{"compound": "VNiSi", "space_group": "F-43m", "system": "+3.38% shear strain between [001] and [110]", "method": "PBEsol", "density of electronic states g(E) within roughly 0.2 eV on either side of the Fermi level [states/eV per atom]": 1.319, "mean magnitude of the group velocity on the Fermi surface [10⁵ m/s]": 1.447, "spin polarization around the Fermi energy [%]": 77.54, "highest spin magnetic moment among all atomic sites [Bohr magnetons]": 0.743, "strain energy Es [meV atom⁻¹]": 4.352, "σ_shear [GPa]": 3.114}
{"compound": "Co3Cu", "space_group": "I4/mmm", "system": "+1.6% biaxial strain in the (110) plane", "method": "PBEsol", "magnetic moment per atom [μB per atom]": 1.3}
{"compound": "MoReS₄", "space_group": "Cm", "method": "rev-vdW-DF2", "E_form [eV atom⁻¹]": -0.7}
{"compound": "AlGaInO₆Sc", "space_group": "R3", "system": "-0.75% [0001] uniaxial strain", "method": "MACE-MPA-0 (machine-learned potential)", "atomic volume [Å3/atom]": 11}
{"compound": "Al₂CS", "space_group": "R3m", "system": "-1% [112̄0] uniaxial strain", "method": "PBE0", "calculated minimum direct energy gap [eV]": 3.276}
{"compound": "PtCo3Si4", "space_group": "Amm2", "system": "+1.5% biaxial strain in the (010) plane, other dimensions held", "method": "PBEsol", "remark": "doubtful", "strain energy Es [meV atom⁻¹]": 7.689}
{"compound": "AlGa₂Sb₃", "space_group": "P3m1", "method": "PBE", "calculated minimum direct energy gap [eV]": 0.279}
{"compound": "EuK₂Sb₂Zn", "space_group": "Pmc2₁", "method": "PBE+U", "highest spin magnetic moment among all atomic sites [Bohr magnetons]": 6.740}
{"compound": "N₂TiW", "space_group": "R3̄m", "system": "at 1.5 GPa", "method": "PBE", "(V − V0)/V0 [%]": -0.470}
{"compound": "Br₃Cs₂F₃Tl₂", "space_group": "R3m", "method": "PET-MAD-S 1.6 (machine-learned potential)", "E_form [eV atom⁻¹]": -1.9}
{"compound": "OSb₂SeTe", "space_group": "R3m", "method": "PBE+D3(BJ)", "calculated density [g/cm^3]": 6.674, "nearest-neighbor distance averaged over all atoms [Å]": 2.685, "unit-cell edge length a [Å]": 3.890, "c-axis length [Å]": 26.55, "average distance from the Sb site to its first coordination shell [Å]": 2.728}
{"compound": "Mo₃Nb₃W", "space_group": "R3m", "system": "biaxially strained by +1% in the (0001) plane", "method": "r2SCAN", "unit-cell edge length a [Å]": 3.108, "c-axis length [Å]": 43.51, "calculated density [g/cm^3]": 10.27, "nearest-neighbor distance averaged over all atoms [Å]": 2.707, "shortest Nb nearest-neighbour distance [Å]": 2.717, "largest Nb–ligand distance in the first coordination shell [Å]": 3.108}
{"compound": "Ge₄NiPt₂Zr", "space_group": "Pm", "system": "+1% [010] uniaxial strain", "method": "PBEsol", "largest Pt–ligand distance in the first coordination shell [Å]": 3.060, "average lateral strain [%]": -0.362}
{"compound": "ReW₄", "space_group": "R3̄m", "method": "PBEsol", "atomic volume [Å3/atom]": 15}
{"compound": "ordered Ge₁.₅Si₁.₅N₄", "space_group": "R3", "system": "biaxially strained by -4.5% in the (0001) plane", "method": "PBE", "remark": "doubtful", "reciprocal of the direction-averaged inverse hole effective mass [mₑ]": 1.280}
{"compound": "N₈W₃", "space_group": "Cmmm", "system": "biaxially strained by -0.5% in the (100) plane", "method": "SCAN", "density of electronic states g(E) within roughly 0.4 eV on either side of the Fermi level [states/eV per atom]": 0.742}
{"compound": "AlHSiSr", "space_group": "P3m1", "method": "r2SCAN", "E_form [eV atom⁻¹]": -0.5}
{"compound": "HfO₈Si₃", "space_group": "C2", "method": "PBEsol", "calculated density [g/cm^3]": 3.012, "nearest-neighbor distance averaged over all atoms [Å]": 1.647, "unit-cell edge length a [Å]": 7.493, "b-axis length [Å]": 7.631, "c-axis length [Å]": 7.536, "conventional unit-cell parameter β [deg]": 90.05}
{"compound": "Mn2Ni4CdGa", "space_group": "R-3m", "system": "on the lattice of Mn2Ni4InGa", "method": "PBEsol", "magnetic moment per atom [μB per atom]": 1.0}
{"compound": "ordered NaCl₀.₆Br₀.₄", "space_group": "Immm", "system": "constrained to the Ag₅Cl₃Br₂ lattice", "method": "PBE", "average electron effective mass [mₑ]": 0.35}
{"compound": "ScTiN2", "space_group": "P4/mmm", "method": "PET-OMat-S (machine-learned potential)", "atomic volume [Å3/atom]": 10}
{"compound": "spinel ZnGa2O4", "space_group": "Fd-3m", "system": "+1.2% uniaxial strain along [111]", "method": "PBEsol", "strain energy Es [meV atom⁻¹]": 1.209, "σ (uniaxial, tension positive) [GPa]": 3.335}
{"compound": "AlGaIn₂O₆", "space_group": "P6̄m2", "system": "+1.6% [0001] uniaxial strain", "method": "optB88-vdW", "calculated minimum direct energy gap [eV]": 2.067}
{"compound": "Al₄CoNb₂Rh", "space_group": "R3̄m", "system": "at 12 GPa", "method": "PBE", "remark": "doubtful", "density of electronic states g(E) within roughly 0.2 eV on either side of the Fermi level [states/eV per atom]": 0.448, "spin polarization around the Fermi energy [%]": 23.95}
{"compound": "ordered AlAs₀.₅P₀.₅", "space_group": "P4̄m2", "system": "-3% [001] uniaxial strain", "method": "LDA", "average lateral strain [%]": 1.047}
{"compound": "Mn₃O₄ (trimanganese tetroxide)", "space_group": "Fdd2", "system": "-0.8% [001] uniaxial strain", "method": "PET-OMat-S (machine-learned potential)", "atomic volume [Å3/atom]": 12, "lab value": "unstrained Mn3O4 (I41/amd): volume = 11.21 Å³/atom (diffraction)"}
{"compound": "YScAuGa", "space_group": "P-43m", "system": "at 6 GPa", "method": "PBEsol", "unit-cell edge length a [Å]": 6.762, "calculated density [g/cm^3]": 8.605, "nearest-neighbor distance averaged over all atoms [Å]": 2.891, "shortest Y nearest-neighbour distance [Å]": 2.872, "largest Y–ligand distance in the first coordination shell [Å]": 2.984, "(V − V0)/V0 [%]": -5.704}
{"compound": "ordered HgS₀.₅Se₀.₅", "space_group": "P3m1", "system": "biaxially strained by -1% in the (0001) plane", "method": "LDA", "strain energy Es [meV atom⁻¹]": 1.728, "direction-averaged in-plane stress σip (positive for tension) [GPa]": -0.915}
{"compound": "EuGa4", "space_group": "I4/mmm", "system": "+4.5% biaxial strain in the (001) plane, other dimensions held", "method": "LDA (VWN)", "highest spin magnetic moment among all atomic sites [Bohr magnetons]": 6.764}
{"compound": "CrF₆Rb₃", "space_group": "I4/mmm", "method": "PBEsol", "calculated density [g/cm^3]": 3.667, "nearest-neighbor distance averaged over all atoms [Å]": 2.145, "unit-cell edge length a [Å]": 6.403, "c-axis length [Å]": 9.331, "mean Cr-site bond distance (CN = 4) [Å]": 1.893}
{"compound": "BaIP", "space_group": "Cc", "method": "SevenNet-l3i5 (machine-learned potential)", "atomic volume [Å3/atom]": 37}
{"compound": "BiSbSe₂Te", "space_group": "P2/m", "method": "LDA", "E_form [eV atom⁻¹]": -0.3}